Simulation summary

When BaCuAsS4 in I-4 is calculated with DFT (PBEsol), the theoretical widest gap near the Fermi level is 0.974 eV and the theoretical gap between filled and empty levels is 0.974 eV.
We ran DD-r2SCANH on V substituting for Cd in stannite Cu2CdSiTe4 in I-42m (1 in 4) (remark: doubtful: the run may have ended in a false, metastable or unconverged electronic or spin state) and found that its theoretical widest gap near the Fermi level is 0.364 eV and its theoretical gap between filled and empty levels is 0.000 eV.
When K2NiF4-type Ca2SiO4 in I4/mmm is calculated with hybrid DFT (HSE06), the theoretical widest gap near the Fermi level is 6.113 eV and the theoretical gap between filled and empty levels is 6.113 eV.
When a neutral vacant Fr site in FrNbOBr4 in C2 (35-atom host supercell) is calculated with RS-DDH (remark: doubtful), the theoretical widest gap near the Fermi level is 1.996 eV.
When mercury chromium fluoride (HgCrF6) in R-3 is calculated with hybrid DFT (HSE06) (remark: doubtful), the theoretical widest gap near the Fermi level is 2.888 eV.
We ran hybrid DFT (HSE06) on a neutral Y-on-Sb antisite defect in YPb2SbO6 in C2/m (40-atom host supercell) and found that its theoretical widest gap near the Fermi level is 1.887 eV, its theoretical gap between filled and empty levels is 0.839 eV, its net spin moment of the cell is 2 μB and its largest spin moment on one atom is 0.375 μB.
We ran DFT (PBEsol) on a substitutional As impurity at the P site (site 7 of 7) in indium gallium phosphide (In4Ga3P7) in R3m (1-in-21 replacement) (remark: doubtful: it relaxed to a cell whose proportions differ from the given one's by over 8%) and found that its theoretical widest gap near the Fermi level is 0.501 eV and its theoretical gap between filled and empty levels is 0.501 eV.
We ran DD-r2SCANH on a substitutional As impurity at the Te site (site 2 of 2) in Mg2Cd2STe3 in C2 (1-in-12 replacement) (remark: doubtful) and found that its theoretical widest gap near the Fermi level is 1.287 eV.
When neutral interstitial Ti in rubidium lithium titanium chloride (Rb2LiTiCl6) in P-3m1 (30-atom host supercell) is calculated with DFT (r2SCAN), the theoretical widest gap near the Fermi level is 2.623 eV and the theoretical gap between filled and empty levels is 0.000 eV.
We ran hybrid DFT (HSE06) on neutral interstitial Sr in strontium ruthenium iridium oxide (SrRuIrO6) in P312 (27-atom host supercell) (remark: doubtful) and found that its theoretical widest gap near the Fermi level is 1.489 eV, its theoretical gap between filled and empty levels is 1.489 eV, its net spin moment of the cell is 5 μB and its largest spin moment on one atom is 2.015 μB.
We ran hybrid DFT (HSE06) on a substitutional Br impurity at the S site (site 4 of 4) in Pb6S4SeTe in Cm (1-in-12 replacement) and found that its theoretical widest gap near the Fermi level is 1.089 eV and its theoretical gap between filled and empty levels is 0.000 eV.
We ran hybrid DFT (HSE06) on C substituting for N (next to 6 Sc) in Sc2In2GaN5 in R3m (6.67% C) and found that its theoretical widest gap near the Fermi level is 1.585 eV and its theoretical gap between filled and empty levels is 0.000 eV.
We ran HISS on monoclinic MgWO4 and found that its theoretical widest gap near the Fermi level is 5.828 eV and its theoretical gap between filled and empty levels is 5.828 eV. In experiments on it, the band gap is 4.06 eV (wolframite, monoclinic).
We ran hybrid DFT (HSE06) on a substitutional Cl impurity at the Se site in beryllium zinc selenide (BeZnSe2) in P-4m2 (1-in-16 replacement) and found that its theoretical widest gap near the Fermi level is 3.178 eV and its theoretical gap between filled and empty levels is 0.000 eV.
We ran HSE12s on a substitutional Al impurity at the Si site (site 4 of 4) in HfSi2C3 in P3m1 (x_Al = 25%) (remark: doubtful) and found that its theoretical widest gap near the Fermi level is 0.733 eV, its net spin moment of the cell is 0.120 μB and its largest spin moment on one atom is 0.064 μB.
When ordered In0.5Ga0.5Se in P-6m2 is calculated with r2SCAN+rVV10, the theoretical widest gap near the Fermi level is 0.890 eV and the theoretical gap between filled and empty levels is 0.890 eV.
We ran hybrid DFT (HSE06) on As substituting for P in GaPO2S2 in P1 (1 in 6) and found that its theoretical widest gap near the Fermi level is 3.879 eV and its theoretical gap between filled and empty levels is 3.879 eV.
When a neutral vacant Pb site (site 1 of 2) in Pb6S5Te in C2/m (36-atom host supercell) is calculated with DFT (PBEsol), the theoretical widest gap near the Fermi level is 0.509 eV and the theoretical gap between filled and empty levels is 0.000 eV.
When a substitutional N impurity at the O site (3-fold site) in Na2Te2O7 in Imma (1-in-28 replacement) is calculated with optB88-vdW, the theoretical widest gap near the Fermi level is 0.960 eV and the theoretical gap between filled and empty levels is 0.960 eV.
When a substitutional Hf impurity at the Zr site (site 2 of 2) in yttrium zirconium oxide (Y4Zr3O12) in P-1 (1-in-6 replacement) is calculated with hybrid DFT (HSE06), the theoretical widest gap near the Fermi level is 5.903 eV and the theoretical gap between filled and empty levels is 5.903 eV.
When a substitutional Sb impurity at the Te site in CuAlSTe in Cc (1-in-8 replacement) is calculated with hybrid DFT (HSE06), the theoretical widest gap near the Fermi level is 1.507 eV, the theoretical gap between filled and empty levels is 0.779 eV, the net spin moment of the cell is 1 μB and the largest spin moment on one atom is 0.236 μB.
When Pb substituting for Ga in InGaZnO4 in Cmcm (1 in 4) is calculated with DFT (PBEsol), the theoretical widest gap near the Fermi level is 0.775 eV and the theoretical gap between filled and empty levels is 0.000 eV. In experiments on undoped InGaZnO4 (phase not stated), the band gap is 3.4 eV.
We ran hybrid DFT (HSE06) on a substitutional Ru impurity at the Ta site in M'-YTaO4 in P2/c (1-in-4 replacement) and found that its theoretical widest gap near the Fermi level is 2.584 eV, its theoretical gap between filled and empty levels is 2.584 eV, its net spin moment of the cell is 3 μB and its largest spin moment on one atom is 2.057 μB. When YTaO4 (P2/c) is measured, the optical gap is 5.1 eV (at an unstated temperature, from absorption and luminescence, on a powder).
When a neutral vacant Cd site (site 2 of 5) in Cd7HgS7Se in Cm (32-atom host supercell) is calculated with hybrid DFT (HSE06) (remark: doubtful: the moment doesn't fit the electron count, so bands are partly filled on this k-mesh), the theoretical widest gap near the Fermi level is 1.422 eV, the theoretical gap between filled and empty levels is 0.000 eV, the net spin moment of the cell is 1 μB and the largest spin moment on one atom is 0.333 μB.